First-principles data

## LaPdGe2Sn (I4mm, tetragonal)
hybrid DFT (HSE06) results
computed electronic band gap: 0.00 eV

## ottemannite (Sn2S3)
hybrid DFT (HSE06) results
computed electronic band gap: 1.61 eV
observed: band gap = 1.1 eV (single crystal, 300 K, indirect, XPS and IPES)

## LaIrGe2Sn (I4mm, tetragonal)
hybrid DFT (HSE06) results
computed electronic band gap: 0.00 eV

## Sn4Sr2SbAs3 (Cm, monoclinic)
mBEEF results
computed electronic band gap: 0.15 eV

## Al3GaN4 (R3m, rhombohedral), at 4 GPa
N12-SX results
computed electronic band gap: 4.11 eV
observed: Al0.75Ga0.25N (alloy, wurtzite, P63mc): band gap = 5.25 eV (film, 300 K, deep-UV photoluminescence)

## TiTa2Nb3 (P4/mmm), +3% uniaxial strain along [110], other dimensions held
hybrid DFT (HSE06) results
computed electronic band gap: 0.00 eV

## Ni3Hf (Pm-3m, cubic), on the lattice of HfIr3
DFT (r2SCAN) results
computed electronic band gap: 0.00 eV

## GaInAsSb (Pmn21, orthorhombic)
N12-SX results
computed electronic band gap: 0.00 eV

## beta-Mg2SiO4
evGW0@r2SCAN results
computed electronic band gap: 8.11 eV
observed: Mg2SiO4 (forsterite, Pnma): band gap = 8.7 eV (300 K, normal-incidence specular reflectance)

## NaH2SI (Pmma, orthorhombic)
hybrid DFT (HSE06) results
computed electronic band gap: 4.81 eV

## Pt2Hf3SSe9 (P3m1, trigonal), -1% uniaxial strain along [1-100]
hybrid DFT (HSE06) results
computed electronic band gap: 0.73 eV

## GaAl2NP2 (Cm)
M08-HX results
computed electronic band gap: 3.30 eV

## Ag2CuAl (P4mm)
HISS results
computed electronic band gap: 0.00 eV

## K2PbSTe (P21/m), +2.4% shear strain between [100] and [010]
hybrid DFT (HSE06) results
computed electronic band gap: 1.66 eV

## K4Fr2I4BrCl (Cm, monoclinic)
hybrid DFT (HSE06) results
computed electronic band gap: 4.57 eV

## B11 CuTi, +3% biaxial strain in the (110) plane
optB88-vdW results
computed electronic band gap: 0.00 eV

## SnBa4SiO8 (Pm, monoclinic)
DFT (PBEsol) results
computed electronic band gap: 3.23 eV

## ZnCd2Se3 (Cc, monoclinic)
hybrid DFT (HSE06) results
computed electronic band gap: 1.75 eV
observed: ZnCd2Se3 (alloy, P63mc): band gap = 1.99 eV (295 K, photoluminescence)

## CaSrNBr (R-3m, rhombohedral), on the lattice of SrCaNI
DFT (r2SCAN) results
computed electronic band gap: 2.33 eV

## La6As3P (Cm, monoclinic)
r2SCAN+SOC results
computed electronic band gap: 0.00 eV

## Nb3RuMo4 (P4/mmm)
optB86b-vdW results
computed electronic band gap: 0.00 eV

## Sr2AgAuO4 (C2/m), +1% biaxial strain in the (100) plane
PBEsol+D3(BJ) results
computed electronic band gap: 0.72 eV

## Sr2SSe (P4/mmm, tetragonal)
PBEsol+D3(BJ) results
computed electronic band gap: 2.23 eV

## Li2Rb3I5 (Immm, orthorhombic)
hybrid DFT (HSE06) results
computed electronic band gap: 4.51 eV